Calculated properties

r²SCAN predicts that O4 Pb3 in Pbam has a bulk modulus of 43 GPa.

Boltzmann equation in PET-MAD, on a structure that the potential relaxed and DFT didn't gives Ni1 Sb1 Y1 in P6₃mc (temperature: 300) a mean lattice thermal conductivity at 300 K by the Boltzmann equation in a learned potential of 3.43 W/(m K), a lattice thermal conductivity in its best direction at 300 K by the Boltzmann equation in a learned potential of 3.57 W/(m K), a lattice thermal conductivity in its worst direction at 300 K by the Boltzmann equation in a learned potential of 3.16 W/(m K), a ratio of the best direction's lattice thermal conductivity to the worst's at 300 K by the Boltzmann equation in a learned potential of 1.13, a mean lattice thermal conductivity with one isotope of each element at 300 K by the Boltzmann equation in a learned potential of 3.50 W/(m K) and a mean width of the phonons, as a share of their frequency, at 300 K by the Boltzmann equation in a learned potential of 1.02 %. In the lab, Ni1 Sb1 Y1 (F-43m) shows a thermal conductivity of 2.3 W/(m K) (300 K, lattice part).

r²SCAN gives Cs1 O6 Ta1 W1 in Ima2 a bulk modulus of 112 GPa.

r²SCAN+U predicts that Cu6 Ge1 Li2 O12 Ti3 in P1̄ has an energy of formation of -2.02 eV per atom.

r²SCAN predicts that the (010) surface of ScBO3 in C2/c has an ionization potential of 7.00 eV.

PBEsol gives a (100)-oriented A15 Mo₃Ir surface a work function of 4.58 eV.

r²SCAN predicts that Ti2MnFe in Fm-3m (remark: the magnetic order is undecided) has a net moment of 0.48 μB per atom.

AMSET without the carriers' screening of phonons (r²SCAN's bands fitted to HSE06's, with spin-orbit coupling) gives Mg6As3P in P42/nmc a share of polar phonons in the pure crystal's scattering of electrons at 900 K of 98 %, a ratio of the best axis's peak power factor with electrons at 900 K by AMSET to the worst axis's at that doping of 1.3, a peak power factor with electrons at 900 K by AMSET along the best axis of 10.9 μW/(cm K²), a conductivity with 10¹⁹ electrons per cm³ at 900 K by AMSET of 36 S/cm and a mobility with 10¹⁹ electrons per cm³ at 900 K by AMSET of 22 cm²/(V s).

r²SCAN predicts that Cs1 In1 Sb4 in C2 has a shear modulus of 9 GPa and a Young's modulus of 23 GPa.

r²SCAN+rVV10 predicts that Cd1 Se4 Zn3 in C2 has a shear modulus of 25 GPa and a Young's modulus of 66 GPa.

r²SCAN gives Na2Ba2O in P63/mmc an energy of formation of -1.06 eV per atom.

r²SCAN gives Ni1 P1 in Pbca a net moment of 0.00 μB per atom.

r²SCAN gives N8 Nb1 Ti7 in R3̄m a density of 5.83 g/cm³, an energy above competing phases of 2 meV/atom, a cohesive energy of 6.70 eV/atom and a states at Fermi level of 0.39 per eV per atom.

HSE06 gives Au3 Cu1 Si2 Te8 Zn2 in P4̄ a volume of 28.7 Å³ per atom.

the Boltzmann equation for a metal (on r²SCAN's electron-phonon coupling, with PBEsol's spin-orbit correction) predicts that B1 Be1 Hf1 in P6̄m2 (spin-orbit: if heavy) has a phonon-limited resistivity at 300 K of 10.89 μΩ cm, a phonon-limited resistivity at 300 K along the best direction in r2SCAN, with any correction for spin-orbit coupling of 10.44 μΩ cm, a ratio of the highest to the lowest resistivity by direction in r2SCAN, with any correction for spin-orbit coupling of 1.14, a mean free path of electrons at 300 K in r2SCAN, with any correction for spin-orbit coupling of 9.3 nm, a Drude lifetime of the electrons at 300 K in r2SCAN, with any correction for spin-orbit coupling of 12.4 fs and a resistivity at 300 K of a square wire 8 nm wide in r2SCAN, with any correction for spin-orbit coupling of 20.5 μΩ cm.

r²SCAN predicts that Al1 As1 Ge2 Si2 in P3m1 has a calculated band gap of 1.01 eV.

r²SCAN predicts that Ac2 O7 Si2 in Pnma (temperature: 300) has a lattice thermal conductivity in its best direction at 300 K by the Boltzmann equation in r2SCAN of 1.21 W/(m K), a mean lattice thermal conductivity with one isotope of each element at 300 K by the Boltzmann equation in r2SCAN of 1.04 W/(m K), a share of the heat-carrying phonons' scattering that is by four-phonon collisions at 300 K by the Boltzmann equation in r2SCAN of 21.7 %, a free path beyond which half of the heat is carried at 300 K by the Boltzmann equation in r2SCAN of 1.8 nm, a lattice thermal conductivity along a at 300 K by the Boltzmann equation in r2SCAN of 1.21 W/(m K) and a lattice thermal conductivity along b at 300 K by the Boltzmann equation in r2SCAN of 1.15 W/(m K).

r²SCAN gives As1 Ir1 Li2 in F4̄3m a density of 9.00 g/cm³, an energy above competing phases of 175 meV/atom, a cohesive energy of 3.74 eV/atom and a states at Fermi level of 0.49 per eV per atom.

Boltzmann equation in the hybrid HSE06 predicts that Ni1 O3 Ra1 in P6₃/mmc (temperature: 300) has a mean lattice thermal conductivity at 300 K by the Boltzmann equation in HSE06 of 19.98 W/(m K), a lattice thermal conductivity in its worst direction at 300 K by the Boltzmann equation in HSE06 of 1.78 W/(m K), a ratio of the best direction's lattice thermal conductivity to the worst's at 300 K by the Boltzmann equation in HSE06 of 31.64, a mean width of the phonons, as a share of their frequency, at 300 K by the Boltzmann equation in HSE06 of 1.74 % and a share of the lattice thermal conductivity that is tunnelling between modes at 300 K by the Boltzmann equation in HSE06 of 1.19 %.

r²SCAN+U gives Cr1 F6 Rh1 in R3̄ a largest atomic moment of 2.41 μB, a magnetisation of 0.38 T and a lead of parallel spins over the best other order of 2 meV per magnetic atom.

r²SCAN+rVV10 predicts that Cd1 Cs2 O4 Si1 in Pca2₁ has a net moment of 0.00 μB per atom.

r²SCAN gives W2Si3O12 in C2/c a volume of 12.3 Å³ per atom.

r²SCAN gives Er1 Li2 Na1 O3 in P2₁/c a bulk modulus of 105 GPa.

r²SCAN+U predicts that O3-NaVO₂ has a density of 4.21 g/cm³ and an energy above competing phases of -51 meV/atom.

r²SCAN gives Ga1 Li1 O6 Ti2 in Cm an electronic permittivity by r2SCAN of 4.89.

r²SCAN+rVV10 gives Cu1 Sb1 Te2 in C2/m a shear modulus of 21 GPa and a Young's modulus of 51 GPa.

r²SCAN predicts that B1 GaP has a net moment of 0.00 μB per atom.

r²SCAN gives pyrite-type PtP2 in Pa-3 a volume of 15.6 Å³ per atom. Experiment gives it a volume of 15.40 Å³/atom (diffraction).

r²SCAN+rVV10 predicts that Bi1 Cu1 in Pmma has a calculated band gap of 0.00 eV. As measured, Bi1 Cu1 (phase not stated) has a band gap of 0 eV (a metal, no gap).

r²SCAN+rVV10, for the best-conducting or the mean polarisation gives Bi8 Te1 in Pnma (wavelength: 633, thickness: 10) an energy of the lowest plasmon for the best-conducting or the mean polarisation of 14.11 eV.

r²SCAN predicts that O4 Pb1 Rh2 in Pmmn has a net moment of 0.00 μB per atom.

r²SCAN predicts that Al1 In1 Mg1 S4 in I4̄ has a bulk modulus of 40 GPa.